First-principles data

Task: estimate the B3PW91 result for C1 N2 Zn1 in R-3m.
Answer: calculated direct band gap 5.024 eV

Task: estimate the PBE0 result for Al1 O6 Sc1 Y2 in R-3 (+0.8% strain applied along the [0001] axis).
Answer: calculated direct band gap 7.016 eV

Task: estimate the HSE06 result for Sr2Bi2O7 in C2/m (on the lattice of Sr2V2O7).
Answer: calculated direct band gap 2.501 eV and directional harmonic mean hole mass ⟨1/m_h*⟩⁻¹ 0.851 m0

Task: estimate the GW (G0W0 from r2SCAN) result for C5FeSe5 in C2/c.
Answer: calculated direct band gap 2.854 eV

Q: What does RS-DDH give for SrMgO4 in C2 (+1.5% biaxial strain in the (100) plane)?
A: The calculated direct band gap is 6.418 eV and the median photon energy hν for optical transitions is 13.03 eV.

Q: What does WC give for Cd3 Mg3 S1 Se5 in P3m1?
A: The calculated direct band gap is 1.108 eV.

Task: estimate the HSE06 result for O2 Si1 in P2_12_12_1 (biaxial ε_∥ = -1%, (001) plane).
Answer: calculated direct band gap 7.439 eV
Experiment gives unstrained O2 Si1 (P42/mnm) an optical gap of 8.75 eV (single crystal, 290 K, optical absorption threshold).

Q: What does HSE06+D3 give for Hg1 I1 in I4/mmm (biaxially strained by -3% in the (001) plane, cell otherwise fixed)?
A: The calculated direct band gap is 2.625 eV, the strain-induced change in total energy is 4.567 meV/atom and the avg. in-plane stress (+ = tension) is -0.779 GPa.